Calculated properties

HgIn4Sb4Se (R3m); PET-OMat-S (machine-learned potential); bulk modulus B0: 39 GPa
AgSbTe2 (silver antimony telluride) (No. 65); PBEsol; volume: 26.7 Å³ per atom [experiment: AgSbTe2 (P4/mmm): volume 27.91 Å³/atom (293 K, diffraction)]
Ca1 Fe1 Ra1 S6 Sr1 (No. 216), spins ferromagnetic; HSE03; highest spin magnetic moment among all atomic sites: 2.979 Bohr magnetons
Cu2CoSiSe4 (Pmn21); PBEsol (remark: not the ground state); volume: 20.1 Å³ per atom
LaCoGa6 (P4/mmm); HSE03; theoretical electronic band gap: 0.00 eV
ScPtAu2 (P4/mmm); r2SCAN; D_calc: 15.26 g/cm³; avg. NN distance rNN: 2.894 angstrom; a-axis length: 4.092 angstrom; unit cell dimension c: 4.119 angstrom; average distance from the Au site to its 12 nearest neighbors: 2.900 angstrom
MnCu14Al (P4/mmm); r2SCAN; D_calc: 8.521 g/cm³; avg. NN distance rNN: 2.534 angstrom; a-axis length: 5.125 angstrom; unit cell dimension c: 7.209 angstrom; average distance from the Al site to its 12 nearest neighbors: 2.572 angstrom
cubic BaTiO3 (Pm-3m); RPA@r2SCAN; total-energy difference E − E_Amm2: 10.12 meV/atom
SrO2 (strontium peroxide) (No. 62); DD-r2SCANH; theoretical lowest direct band-gap energy E_dir: 6.752 eV
CsNaZnS2 (C2/c); HSE06; a-axis length: 7.851 angstrom; lattice parameter b: 12.22 angstrom; unit cell dimension c: 6.446 angstrom; D_calc: 3.549 g/cm³; avg. NN distance rNN: 2.678 angstrom; β (conventional cell): 120.3 degrees
TaMo2Se6 (Cm), -2.4% biaxial strain in the (001) plane, other dimensions held; OFR2; N(E) within ~0.2 eV of EF: 0.429 states/eV per atom
Fe2 Mn1 Ni1 (No. 123), -1.6% biaxial strain in the (001) plane; r2SCAN (remark: doubtful); volume: 12.0 Å³ per atom
Cs2InH4F (P4/mmm); r2SCAN; CBM effective mass: 0.48 m0
C20H13Br2P (P-1); HSE06+D3; theoretical electronic band gap: 3.87 eV
Cd2 In1 La1 Si1 (No. 107); PET-MAD-S 1.6 (machine-learned potential); volume: 23.5 Å³ per atom
SbO2 (antimony tetroxide) (No. 15), on the lattice of BiO2; M06-HF; theoretical lowest direct band-gap energy E_dir: 9.147 eV [experiment: unstrained SbO2 (Pna21): band gap 3.26 eV (powder, UV-vis absorption at room temperature)]